Computed values

Crystal; Space group; System; Functional; Remark; Mean atomic volume [Å^3/atom]; measured
Mo2Ni; I4/mcm; -; GGA-PBEsol; -; 13.7; -
high-temperature hexagonal barium monoaluminate; -; +1.5% [0001] uniaxial strain; MACE-MPA-0 (machine-learned potential); -; 15.6; unstrained BaAl2O4 (P6322): volume = 14.82 Å³/atom (diffraction)
tetragonal SrCuSeF; #129; -; PET-OMAD-S (machine-learned potential); -; 17.5; volume = 18.25 Å³/atom (diffraction)
rhombohedral Na2SiTeO6; #146; -; SevenNet-0 (machine-learned potential); -; 11.9; -
cubic KBaBi; #216; -; r2SCAN+D4; -; 48.5; -
tetragonal RuRh2Pt; #123; -; SCAN; -; 13.8; -
Nb2O2I3Br; P1; -; rVV10; -; 26.4; -
Sr2Bi2O7; Imma; -0.8% uniaxial strain along [001]; GGA-PBEsol; -; 15.0; -
Ag4Co; I4/m; -; EAM (force field); -; 16.3; -
orthorhombic Mg3Zn2; #71; -; GGA-PBEsol; doubtful: it relaxed to a cell whose proportions differ from the given one's by over 8%; 18.9; -
CuAu-I-type MnPd; -; -; PET-OMat-S (machine-learned potential); -; 15.2; volume = 14.84 Å³/atom (diffraction)
BaNiSn2Ge; I4mm; -; HISS; -; 23.2; -
Cd2SnGeP4; I-4; +2.4% biaxial strain in the (100) plane; LDA; -; 23.4; -
CaLa2Li3; P4/mmm; -; HSE; -; 30.9; -
rhombohedral In3Al4P6As; #160; -; r²SCAN; -; 23.0; -
rhombohedral Pb3Sn2S2Se3; #160; -; r²SCAN; -; 27.5; -